PBEsol run on PtGaSi (P4/nmm) (remark: without LO-TO splitting) finished: highest-frequency Γ mode without LO–TO splitting = 319 cm⁻¹
PBEsol run on alpha-PbO2-type GeO2 (remark: without LO-TO splitting) finished: highest-frequency Γ mode without LO–TO splitting = 784 cm⁻¹; vs measured: GeO2 (rutile-type, P42/mnm): highest zone-centre phonon 873 cm⁻¹ (300 K, micro-Raman spectroscopy)